Simulation summary

Formula & Symmetry & System & Functional & Result & observed \\
\hline
CdSn$_{2}$S$_{3}$ & No. 65 & ordered Cmmm structure & OFR2 & electronic density of states near the Fermi level (within about 0.4 eV) 0.134 states/eV per atom & - \\
GaInZn$_{3}$Se$_{6}$ & No. 146 & - & SevenNet-0 (machine-learned potential) & second-order elastic constant C$_{44}$ 15.47 GPa; isotropic Poisson ratio (VRH) 0.290; longitudinal sound velocity v$_{l}$ (polycrystalline) 3.395 km/s; polycrystalline shear wave velocity 1.847 km/s; elastic Debye temperature θ$_{D}$ 207.8 K & - \\
TlHgCsCl$_{6}$ & No. 149 & uniaxial strain ∥ [11$\bar{2}$0]: +2% & HSE06 hybrid DFT & computed direct gap E$_{g}$,dir 3.334 eV; energy difference ΔE with respect to the unstrained lattice 0.206 meV/atom; applied uniaxial stress (σ > 0 for tension) 0.113 GPa & - \\
Ge6H22N2O6P2 & P21/c & - & rVV10 & softest optical mode frequency at q = 0 (negative if unstable) 23.54 cm^-1 & - \\
Sc$_{6}$GeTe$_{3}$Se$_{2}$ & No. 12 & - & r2SCAN meta-GGA & elastic Debye temperature θ$_{D}$ 342.9 K & - \\
Au6InSn & Cmmm & +1.5% shear strain between [100] and [010] & rSCAN & 589 nm reflectivity 74.13 %; index of refraction at 589 nm 1.702; extinction coefficient κ (λ = 589 nm) 4.361; index of refraction at 193 nm 1.182; extinction coefficient κ (λ = 193 nm) 1.760 & - \\
Pb$_{4}$Au$_{3}$SrBaAs & No. 25 & - & DFT (PBEsol) & electronic density of states near the Fermi level (within about 0.2 eV) 0.472 states/eV per atom & - \\
C$_{12}$H$_{8}$O$_{2}$S & No. 15 & - & HSE06+D3 & length of lattice vector a 9.911 Å; b-axis lattice constant 13.78 Å; c lattice constant 7.057 Å; volumetric mass density 1.491 g/cc; mean distance to the closest neighbouring atom 1.180 Å; β angle of the conventional unit cell 90.61 ° & a = 10.043, b = 13.844, c = 7.024 Å (single crystal, 173 K, single-crystal X-ray diffraction, on the paper's own axes) \\